First-principles data

According to PBEsol, CaMgSi2Al (I-4m2) (remark: without LO-TO splitting) has an ω_max(Γ) of 371 1/cm.
At the PBEsol level, MgAgAs-type NiLuSb (P = 8 GPa) (remark: without LO-TO splitting) shows an ω_max(Γ) of 222 1/cm.
According to WC, YPd5Sn (P4/mmm) has an atomic volume of 17.8 Å^3/atom.
According to r2SCAN, AlZn intermetallic (I41/amd) has an atomic volume of 15.3 Å^3/atom.
When unstrained InSe (γ (3R), R3m) is measured, the highest zone-centre phonon is 225 cm⁻¹ (single crystal, A1 nonpolar mode, Raman scattering). At the rev-vdW-DF2 level, 3R-InSe (under biaxial strain of -1.2% in the (0001) plane) (remark: without LO-TO splitting) shows an ω_max(Γ) of 222 1/cm.
Measurements on AgAlSe2 (I-42d) find a volume of 23.83 Å³/atom (diffraction). According to LDA, chalcopyrite AgAlSe2 (I-42d) has an atomic volume of 23.3 Å^3/atom.
According to HSE06+D3(BJ), the lithium mercury bromide LiHgBr3 (C2/m) (under biaxial strain of +1% in the (001) plane, other dimensions fixed) has a calculated direct band gap of 3.031 eV, a strain energy E_s of 0.643 meV atom⁻¹ and an average in-plane normal stress (+ tensile, − compressive) of 0.359 GPa.
According to PBEsol, cubic perovskite SrSiO3 (uniaxial strain ε = -1.6% along [110]) (remark: without LO-TO splitting) has an ω_max(Γ) of 661 1/cm.